Q: What does DFT (PBEsol) give for Cs2PbS4Th (space group #10)?
A: The bulk modulus K is 40 GPa.

Q: What does DFT (PBEsol) give for AuNb3Ta (space group #65)?
A: The formation energy per atom is -0.08 eV atom⁻¹.

Q: What does HISS give for fcc Pd?
A: The near-Fermi-level density of states (DOS, window half-width ≈ 0.2 eV) is 1.371 states/eV per atom and the average band velocity magnitude at E_F is 3.920 10⁵ m/s.

Q: What does Tersoff (force field) give for SiGe (space group R-3m) (remark: without LO-TO splitting)?
A: The top zone-centre optical mode is 507 cm^-1.
As measured, Si0.5Ge0.5 (diamond-type random alloy, Fd-3m) has a highest zone-centre phonon of 490 cm⁻¹ (film, 300 K, Raman scattering).

Task: estimate the SCAN result for AgPdSc (space group #107).
Answer: near-Fermi-level density of states (DOS, window half-width ≈ 0.2 eV) 0.547 states/eV per atom and average band velocity magnitude at E_F 4.622 10⁵ m/s

Task: estimate the DFT (PBEsol) result for Mg4TeSe3 (space group Pm-3m) (+2% biaxial strain in the (111) plane).
Answer: atomic volume 22.3 Å³ per atom

Q: What does r2SCAN meta-GGA give for GaInPd2Ti2 (space group #187)?
A: The unit cell dimension a is 4.534 Å, the c-axis length is 5.460 Å, the density is 8.423 g/cm³ and the average nearest-neighbor distance is 2.631 Å.

Q: What does MACE-MPA-0 (machine-learned potential) give for AsCd2O6Y (space group #146)?
A: The bulk modulus K is 144 GPa.